When the calcium vanadium oxide CaV2O6 (C2/m) is calculated with Boltzmann equation in r2SCAN, the relative coherence contribution to the lattice thermal conductivity at room temperature (BTE, r2SCAN) is 10.70 %, the ratio of maximum to minimum directional lattice thermal conductivity at room temperature from the Boltzmann transport equation with the r2SCAN functional is 3.55, the r2SCAN phonon thermal conductivity κ_ph in the direction of poorest heat conduction at room temperature is 1.91 W/mK, the mean phonon Γ/ω at room temperature (r2SCAN BTE) is 3.77 % and the average lattice thermal conductivity at room temperature from the Boltzmann transport equation with r2SCAN is 4.08 W/mK.
When ZnIn3AsSe4 (P1) is calculated with Boltzmann equation in r2SCAN+rVV10, the relative coherence contribution to the lattice thermal conductivity at room temperature (BTE, r2SCAN) is 1.42 %, the ratio of maximum to minimum directional lattice thermal conductivity at room temperature from the Boltzmann transport equation with the r2SCAN functional is 1.20, the lowest principal lattice thermal conductivity at room temperature from the phonon Boltzmann equation with r2SCAN force constants is 4.35 W/mK, the mean phonon Γ/ω at room temperature (r2SCAN BTE) is 0.98 % and the average lattice thermal conductivity at room temperature from the Boltzmann transport equation with r2SCAN is 4.89 W/mK.
We ran Boltzmann equation in r2SCAN on CuGaSiSe4 (I-4) and found that its relative coherence contribution to the lattice thermal conductivity at room temperature (BTE, r2SCAN) is 1.08 %, its ratio of maximum to minimum directional lattice thermal conductivity at room temperature from the Boltzmann transport equation with the r2SCAN functional is 1.41, its lowest principal lattice thermal conductivity at room temperature from the phonon Boltzmann equation with r2SCAN force constants is 6.34 W/mK, its mean phonon Γ/ω at room temperature (r2SCAN BTE) is 1.43 % and its average lattice thermal conductivity at room temperature from the Boltzmann transport equation with r2SCAN is 7.20 W/mK.
When PbHg2O4 (C2/m) is calculated with Boltzmann equation in r2SCAN, the relative coherence contribution to the lattice thermal conductivity at room temperature (BTE, r2SCAN) is 2.05 %, the ratio of maximum to minimum directional lattice thermal conductivity at room temperature from the Boltzmann transport equation with the r2SCAN functional is 2.93, the lowest principal lattice thermal conductivity at room temperature from the phonon Boltzmann equation with r2SCAN force constants is 3.54 W/mK, the mean phonon Γ/ω at room temperature (r2SCAN BTE) is 2.34 % and the Tr(κ_L)/3 (r2SCAN, T = 300 K) is 6.57 W/mK.
When Sm2O2(CN2) (P-3m1) is calculated with Boltzmann equation in r2SCAN, the relative coherence contribution to the lattice thermal conductivity at room temperature (BTE, r2SCAN) is 3.43 %, the ratio of maximum to minimum directional lattice thermal conductivity at room temperature from the Boltzmann transport equation with the r2SCAN functional is 1.93, the lowest principal lattice thermal conductivity at room temperature from the phonon Boltzmann equation with r2SCAN force constants is 5.58 W/mK, the mean phonon Γ/ω at room temperature (r2SCAN BTE) is 2.29 % and the Tr(κ_L)/3 (r2SCAN, T = 300 K) is 9.04 W/mK.
When Cd2GeS4 (I-42m) is calculated with Boltzmann equation in r2SCAN, the relative coherence contribution to the lattice thermal conductivity at room temperature (BTE, r2SCAN) is 1.56 %, the ratio of maximum to minimum directional lattice thermal conductivity at room temperature from the Boltzmann transport equation with the r2SCAN functional is 1.51, the lowest principal lattice thermal conductivity at room temperature from the phonon Boltzmann equation with r2SCAN force constants is 3.61 W/mK, the mean phonon Γ/ω at room temperature (r2SCAN BTE) is 1.98 % and the Tr(κ_L)/3 (r2SCAN, T = 300 K) is 4.23 W/mK.
When CaMgS2 (R-3m) is calculated with Boltzmann equation in r2SCAN+rVV10, the relative coherence contribution to the lattice thermal conductivity at room temperature (BTE, r2SCAN) is 2.28 %, the ratio of maximum to minimum directional lattice thermal conductivity at room temperature from the Boltzmann transport equation with the r2SCAN functional is 1.17, the lowest principal lattice thermal conductivity at room temperature from the phonon Boltzmann equation with r2SCAN force constants is 10.32 W/mK, the mean phonon Γ/ω at room temperature (r2SCAN BTE) is 1.19 % and the average lattice thermal conductivity at room temperature from the Boltzmann transport equation with r2SCAN is 10.89 W/mK.
We ran Boltzmann equation in r2SCAN on the magnesium zinc sulfide MgZn2S3 (Cmc2_1) and found that its relative coherence contribution to the lattice thermal conductivity at room temperature (BTE, r2SCAN) is 0.91 %, its ratio of maximum to minimum directional lattice thermal conductivity at room temperature from the Boltzmann transport equation with the r2SCAN functional is 1.17, its lowest principal lattice thermal conductivity at room temperature from the phonon Boltzmann equation with r2SCAN force constants is 14.41 W/mK, its mean phonon Γ/ω at room temperature (r2SCAN BTE) is 1.34 % and its Tr(κ_L)/3 (r2SCAN, T = 300 K) is 15.6 W/mK.
We ran Boltzmann equation in r2SCAN on the calcium tin oxide Ca6SnO8 (Fm-3m) and found that its relative coherence contribution to the lattice thermal conductivity at room temperature (BTE, r2SCAN) is 4.38 %, its ratio of maximum to minimum directional lattice thermal conductivity at room temperature from the Boltzmann transport equation with the r2SCAN functional is 1.00, its r2SCAN phonon thermal conductivity κ_ph in the direction of poorest heat conduction at room temperature is 8.70 W/mK, its mean phonon Γ/ω at room temperature (r2SCAN BTE) is 1.66 % and its average lattice thermal conductivity at room temperature from the Boltzmann transport equation with r2SCAN is 8.66 W/mK.
When the strontium zirconium oxide Sr2Zr7O16 (R-3) is calculated with Boltzmann equation in r2SCAN, the relative coherence contribution to the lattice thermal conductivity at room temperature (BTE, r2SCAN) is 11.93 %, the ratio of maximum to minimum directional lattice thermal conductivity at room temperature from the Boltzmann transport equation with the r2SCAN functional is 1.18, the r2SCAN phonon thermal conductivity κ_ph in the direction of poorest heat conduction at room temperature is 5.67 W/mK, the mean phonon Γ/ω at room temperature (r2SCAN BTE) is 2.32 % and the average lattice thermal conductivity at room temperature from the Boltzmann transport equation with r2SCAN is 6.02 W/mK.
We ran Boltzmann equation in r2SCAN on antiperovskite Ca3SnO (Pm-3m) and found that its relative coherence contribution to the lattice thermal conductivity at room temperature (BTE, r2SCAN) is 3.76 %, its ratio of maximum to minimum directional lattice thermal conductivity at room temperature from the Boltzmann transport equation with the r2SCAN functional is 1.00, its lowest principal lattice thermal conductivity at room temperature from the phonon Boltzmann equation with r2SCAN force constants is 6.98 W/mK, its mean phonon Γ/ω at room temperature (r2SCAN BTE) is 1.46 %, its average lattice thermal conductivity at room temperature from the Boltzmann transport equation with r2SCAN is 6.98 W/mK and its mean phonon thermal conductivity κ_ph at room temperature and 50 nm grain size calculated with the r2SCAN functional is 4.6 W/mK. Experimentally, Ca3SnO (Pm-3m) has a thermal conductivity of 1.7 W/(m K) (polycrystal, doped, 290 K, four-contact measurement).
When Ca3(BO3)2 (R-3c) is calculated with Boltzmann equation in r2SCAN, the relative coherence contribution to the lattice thermal conductivity at room temperature (BTE, r2SCAN) is 37.88 %, the ratio of maximum to minimum directional lattice thermal conductivity at room temperature from the Boltzmann transport equation with the r2SCAN functional is 1.07, the lowest principal lattice thermal conductivity at room temperature from the phonon Boltzmann equation with r2SCAN force constants is 1.98 W/mK, the average frequency-normalised phonon broadening at room temperature at the r2SCAN level is 4.0 % and the average lattice thermal conductivity at room temperature from the Boltzmann transport equation with r2SCAN is 2.07 W/mK.
We ran Boltzmann equation in r2SCAN+rVV10 on the potassium zinc arsenide K4ZnAs2 (R-3m) and found that its relative coherence contribution to the lattice thermal conductivity at room temperature (BTE, r2SCAN) is 9.28 %, its ratio of maximum to minimum directional lattice thermal conductivity at room temperature from the Boltzmann transport equation with the r2SCAN functional is 1.24, its lowest principal lattice thermal conductivity at room temperature from the phonon Boltzmann equation with r2SCAN force constants is 1.15 W/mK, its mean phonon Γ/ω at room temperature (r2SCAN BTE) is 3.48 % and its r²SCAN+rVV10 κ_l,avg at room temperature is 1.34 W/mK.
We ran Boltzmann equation in r2SCAN on GeSiS4 (I-4) and found that its relative coherence contribution to the lattice thermal conductivity at room temperature (BTE, r2SCAN) is 0.54 %, its ratio of maximum to minimum directional lattice thermal conductivity at room temperature from the Boltzmann transport equation with the r2SCAN functional is 1.34, its lowest principal lattice thermal conductivity at room temperature from the phonon Boltzmann equation with r2SCAN force constants is 8.28 W/mK, its mean phonon Γ/ω at room temperature (r2SCAN BTE) is 0.69 % and its average lattice thermal conductivity at room temperature from the Boltzmann transport equation with r2SCAN is 9.21 W/mK.
When Ca3N2 (R-3c) is calculated with Boltzmann equation in r2SCAN, the relative coherence contribution to the lattice thermal conductivity at room temperature (BTE, r2SCAN) is 5.40 %, the ratio of maximum to minimum directional lattice thermal conductivity at room temperature from the Boltzmann transport equation with the r2SCAN functional is 1.17, the lowest principal lattice thermal conductivity at room temperature from the phonon Boltzmann equation with r2SCAN force constants is 7.05 W/mK, the mean phonon Γ/ω at room temperature (r2SCAN BTE) is 1.94 % and the average lattice thermal conductivity at room temperature from the Boltzmann transport equation with r2SCAN is 7.46 W/mK.
When AgZn2InPo4 (I-42m) is calculated with Boltzmann equation in r2SCAN, the relative coherence contribution to the lattice thermal conductivity at room temperature (BTE, r2SCAN) is 3.00 % and the mean phonon Γ/ω at room temperature (r2SCAN BTE) is 2.20 %.
We ran Boltzmann equation in r2SCAN on the lithium gadolinium copper oxide LiGd4CuO8 (Cmmm) and found that its relative coherence contribution to the lattice thermal conductivity at room temperature (BTE, r2SCAN) is 10.80 % and its mean phonon Γ/ω at room temperature (r2SCAN BTE) is 3.35 %.
When the silver indium tin sulfide AgInSnS4 (Imma) is calculated with Boltzmann equation in r2SCAN, the relative coherence contribution to the lattice thermal conductivity at room temperature (BTE, r2SCAN) is 9.22 %, the ratio of maximum to minimum directional lattice thermal conductivity at room temperature from the Boltzmann transport equation with the r2SCAN functional is 1.26, the lowest principal lattice thermal conductivity at room temperature from the phonon Boltzmann equation with r2SCAN force constants is 1.95 W/mK, the mean phonon Γ/ω at room temperature (r2SCAN BTE) is 3.05 % and the average lattice thermal conductivity at room temperature from the Boltzmann transport equation with r2SCAN is 2.26 W/mK.
We ran Boltzmann equation in r2SCAN on the calcium scandium tin oxide Ca2Sc2Sn2O (I4/mmm) and found that its relative coherence contribution to the lattice thermal conductivity at room temperature (BTE, r2SCAN) is 2.85 % and its mean phonon Γ/ω at room temperature (r2SCAN BTE) is 1.65 %.
When GaGeSe (R-3m) is calculated with Boltzmann equation in r2SCAN+rVV10, the relative coherence contribution to the lattice thermal conductivity at room temperature (BTE, r2SCAN) is 0.32 %, the ratio of maximum to minimum directional lattice thermal conductivity at room temperature from the Boltzmann transport equation with the r2SCAN functional is 8.99, the lowest principal lattice thermal conductivity at room temperature from the phonon Boltzmann equation with r2SCAN force constants is 2.19 W/mK, the mean phonon Γ/ω at room temperature (r2SCAN BTE) is 0.63 %, the average lattice thermal conductivity at room temperature from the Boltzmann transport equation with r2SCAN is 13.87 W/mK and the average lattice thermal conductivity at room temperature for a grain size of 20 nm (r2SCAN+rVV10) is 3.34 W/mK.
When Ca2YSbO6 (P2_1/c) is calculated with Boltzmann equation in r2SCAN, the relative coherence contribution to the lattice thermal conductivity at room temperature (BTE, r2SCAN) is 13.74 %, the ratio of maximum to minimum directional lattice thermal conductivity at room temperature from the Boltzmann transport equation with the r2SCAN functional is 1.17, the lowest principal lattice thermal conductivity at room temperature from the phonon Boltzmann equation with r2SCAN force constants is 3.86 W/mK, the average frequency-normalised phonon broadening at room temperature at the r2SCAN level is 2.5 % and the average lattice thermal conductivity at room temperature from the Boltzmann transport equation with r2SCAN is 4.12 W/mK.
We ran Boltzmann equation in r2SCAN on orthorhombic MgSnN2 and found that its relative coherence contribution to the lattice thermal conductivity at room temperature (BTE, r2SCAN) is 0.21 %, its ratio of maximum to minimum directional lattice thermal conductivity at room temperature from the Boltzmann transport equation with the r2SCAN functional is 1.10, its lowest principal lattice thermal conductivity at room temperature from the phonon Boltzmann equation with r2SCAN force constants is 43.35 W/mK, its mean phonon Γ/ω at room temperature (r2SCAN BTE) is 0.36 % and its average lattice thermal conductivity at room temperature from the Boltzmann transport equation with r2SCAN is 44.95 W/mK.
When the sodium zinc indium telluride NaZn2InTe4 (I-42m) is calculated with Boltzmann equation in r2SCAN, the relative coherence contribution to the lattice thermal conductivity at room temperature (BTE, r2SCAN) is 3.70 %, the ratio of maximum to minimum directional lattice thermal conductivity at room temperature from the Boltzmann transport equation with the r2SCAN functional is 1.19, the lowest principal lattice thermal conductivity at room temperature from the phonon Boltzmann equation with r2SCAN force constants is 1.86 W/mK, the mean phonon Γ/ω at room temperature (r2SCAN BTE) is 1.93 % and the Tr(κ_L)/3 (r2SCAN, T = 300 K) is 2.09 W/mK.
When the magnesium molybdenum sulfide MgMo3S4 (P-1) is calculated with Boltzmann equation in r2SCAN, the relative coherence contribution to the lattice thermal conductivity at room temperature (BTE, r2SCAN) is 12.59 %, the ratio of maximum to minimum directional lattice thermal conductivity at room temperature from the Boltzmann transport equation with the r2SCAN functional is 1.57, the lowest principal lattice thermal conductivity at room temperature from the phonon Boltzmann equation with r2SCAN force constants is 1.76 W/mK, the mean phonon Γ/ω at room temperature (r2SCAN BTE) is 3.66 %, the average lattice thermal conductivity at room temperature from the Boltzmann transport equation with r2SCAN is 2.15 W/mK and the mean phonon thermal conductivity κ_ph at room temperature and 20 nm grain size calculated with the r2SCAN functional is 1.1 W/mK.